When MoSnO4 (P213) is measured, the highest zone-centre phonon is 911 cm⁻¹ (nanostructure, Raman).
Task: estimate the DFT-r2SCAN result for MoSnO4 (space group P213) (remark: without LO-TO splitting).
Answer: highest phonon wavenumber at q = 0 (without LO–TO splitting) 933 1/cm

Q: What does r2SCAN+rVV10 give for PtTa2S3Se3 (space group P3m1) (remark: without LO-TO splitting)?
A: The highest phonon wavenumber at q = 0 (without LO–TO splitting) is 354 1/cm.

Task: estimate the PET-OMat-S (machine-learned potential) result for ordered Hf1.5Ti0.5CN (space group Cmmm) (remark: without LO-TO splitting).
Answer: highest phonon wavenumber at q = 0 (without LO–TO splitting) 712 1/cm

Q: What does DFT-PBEsol give for KAlS2 (space group I-42d) (remark: without LO-TO splitting)?
A: The highest phonon wavenumber at q = 0 (without LO–TO splitting) is 449 1/cm.

Q: What does MACE-MPA-0 (machine-learned potential) give for ordered Hg0.8Zn0.2Se0.8Te0.2 (space group Imm2) (remark: without LO-TO splitting)?
A: The highest phonon wavenumber at q = 0 (without LO–TO splitting) is 177 1/cm.

Q: What does DFT-PBEsol give for ordered TiTa0.5Nb0.5Cu4 (space group C2/m) (+2% biaxial strain in the (010) plane, other dimensions held) (remark: without LO-TO splitting)?
A: The highest phonon wavenumber at q = 0 (without LO–TO splitting) is 300 1/cm.

Task: estimate the PET-OMat-S (machine-learned potential) result for BaTl2Se4 (space group Cccm) (remark: without LO-TO splitting).
Answer: highest phonon wavenumber at q = 0 (without LO–TO splitting) 190 1/cm

In experiments on unstrained TaP (I41md), the highest zone-centre phonon is 411 cm⁻¹ (single crystal, Raman at room temperature).
Q: What does DFT-r2SCAN give for tantalum monophosphide (space group I41md) (-1.6% uniaxial strain along [110]) (remark: without LO-TO splitting)?
A: The highest phonon wavenumber at q = 0 (without LO–TO splitting) is 413 1/cm.

Q: What does DFT-PBEsol give for Cs2PtCl2Br2 (space group Pmm2) (-3% biaxial strain in the (001) plane, other dimensions held) (remark: without LO-TO splitting)?
A: The highest phonon wavenumber at q = 0 (without LO–TO splitting) is 315 1/cm.

Task: estimate the SevenNet-l3i5 (machine-learned potential) result for Li3PTe4 (space group I-43m) (remark: without LO-TO splitting).
Answer: highest phonon wavenumber at q = 0 (without LO–TO splitting) 303 1/cm

Task: estimate the DFT-r2SCAN result for RhIrAl2 (space group Fm-3m) (remark: without LO-TO splitting).
Answer: highest phonon wavenumber at q = 0 (without LO–TO splitting) 344 1/cm

Q: What does DFT-PBEsol give for RbLaTl2Br6 (space group R3) (remark: without LO-TO splitting)?
A: The highest phonon wavenumber at q = 0 (without LO–TO splitting) is 154 1/cm.

Task: estimate the DFT-PBEsol result for LaPd2In (space group R-3m) (remark: without LO-TO splitting).
Answer: highest phonon wavenumber at q = 0 (without LO–TO splitting) 176 1/cm

Q: What does DFT-PBEsol give for Zn2ZrO4 (space group Imma) (remark: without LO-TO splitting)?
A: The highest phonon wavenumber at q = 0 (without LO–TO splitting) is 655 1/cm.

Task: estimate the DFT-PBEsol result for NbTa2C2 (space group R-3m) (remark: without LO-TO splitting).
Answer: highest phonon wavenumber at q = 0 (without LO–TO splitting) 644 1/cm

Q: What does DFT-r2SCAN give for HgZnSTe (space group I212121) (+1.5% uniaxial strain along [001]) (remark: without LO-TO splitting)?
A: The highest phonon wavenumber at q = 0 (without LO–TO splitting) is 289 1/cm.

Task: estimate the DFT-r2SCAN result for ordered Ga0.8Al0.2P0.8As0.2 (space group Imm2) (-1.6% biaxial strain in the (010) plane) (remark: without LO-TO splitting).
Answer: highest phonon wavenumber at q = 0 (without LO–TO splitting) 466 1/cm

Task: estimate the PET-OMat-S+D3(BJ) (machine-learned potential) result for K3Cu3P2 (space group R-3m) (at 4 GPa) (remark: without LO-TO splitting).
Answer: highest phonon wavenumber at q = 0 (without LO–TO splitting) 407 1/cm

Task: estimate the SevenNet-l3i5 (machine-learned potential) result for LaZrCo2Si2 (space group P-3m1) (-1% biaxial strain in the (0001) plane) (remark: without LO-TO splitting).
Answer: highest phonon wavenumber at q = 0 (without LO–TO splitting) 303 1/cm

Q: What does HSE12s give for LiScCuAl (space group F-43m) (remark: without LO-TO splitting)?
A: The highest phonon wavenumber at q = 0 (without LO–TO splitting) is 419 1/cm.

Q: What does DFT-HSE06 give for Cu5AgSi (space group P4/mmm) (remark: without LO-TO splitting)?
A: The highest phonon wavenumber at q = 0 (without LO–TO splitting) is 335 1/cm.

Q: What does DFT-r2SCAN give for PbCdSnS3 (space group P3m1) (+0.75% biaxial strain in the (0001) plane) (remark: without LO-TO splitting)?
A: The highest phonon wavenumber at q = 0 (without LO–TO splitting) is 246 1/cm.

Task: estimate the DFT-r2SCAN result for Cd5HgSe6 (space group P31m) (remark: without LO-TO splitting).
Answer: highest phonon wavenumber at q = 0 (without LO–TO splitting) 190 1/cm

Measurements on BaZrO3 (cubic perovskite, Pm-3m) find a highest zone-centre phonon of 520 cm⁻¹ (ceramic, IR spectroscopy).
Task: estimate the r2SCAN+D3(BJ)-ATM result for barium zirconium oxide (space group R-3) (remark: without LO-TO splitting).
Answer: highest phonon wavenumber at q = 0 (without LO–TO splitting) 654 1/cm